Simulation summary

Nb2MoCN2 (space group P-6m2) | r²SCAN | formation energy per atom: -0.76 eV atom⁻¹
ZrVC2 (space group R3m) | MACE-MPA-0 (machine-learned potential) | frequency of the lowest Γ-point optical mode (negative values denote imaginary frequencies): 124.6 cm^-1
CaPb2P2 (space group No. 164) | GGA-PBEsol (remark: without LO-TO splitting) | maximum zone-center phonon frequency (no LO-TO splitting): 282 cm^-1
Ta2AgAl5 (space group No. 123) | r²SCAN+D3(BJ) | V/N: 16.0 Å^3/atom
B4 ZnO, (0001) biaxial strain, ε = +2.4% | r²SCAN | hole conductivity effective mass (directional harmonic mean): 0.544 mₑ [measured: unstrained ZnO (wurtzite, P63mc): hole mass = 0.59 m_e]
wurtzite GaN (space group No. 186), (0001) biaxial strain, ε = +0.75% | GGA-PBEsol | V/N: 11.5 Å^3/atom [measured: unstrained GaN (P63mc): volume = 11.52 Å³/atom (diffraction)]
TaMoN2 (space group No. 25) | DFT-LDA | DOS within ~0.2 eV of E_F: 0.385 states/eV per atom | Fermi velocity averaged over the Fermi surface: 4.419 10⁵ m/s
calcite-type MgCO3, (10-10) biaxial strain, ε = +0.8% | PET-MAD-S 1.6 (machine-learned potential) | V/N: 9.4 Å^3/atom [measured: unstrained MgCO3 (R-3c): volume = 9.32 Å³/atom (diffraction)]
lithium niobite (LiNbO2) | LAK | calculated energy gap: 1.92 eV
wurtzite MgSe, (0001) biaxial strain, ε = -2% | PET-OMat-S+D3(BJ) (machine-learned potential) | V/N: 25.3 Å^3/atom
YP (space group Fm-3m) | GGA-PBE | V/N: 22.8 Å^3/atom [measured: volume = 22.69 Å³/atom (diffraction)]
ordered ZnS0.5Te0.5 (space group No. 115) | PBEsol+D3(BJ)+U | V/N: 22.2 Å^3/atom